DFT results

## Ta2MoS6, sheet
DFT-PBEsol results
electronic DOS in a window of about ±0.2 eV centered on the Fermi energy: 0.591 states/eV per atom

## Mn$_{2}$Ir (C2/m, #12), pressurized to 9 GPa
DFT (LDA) results
electronic DOS in a window of about ±0.2 eV centered on the Fermi energy: 0.963 states/eV per atom

## SiO$_{2}$ (I4$_{1}$/amd, #141)
DFT (LDA) results
mean atomic volume: 8 Å3/atom
experiment: SiO2 (P3221): volume 12.56 Å³/atom (diffraction)

## WTa (Cmme, #67)
SCAN results
mean atomic volume: 16 Å3/atom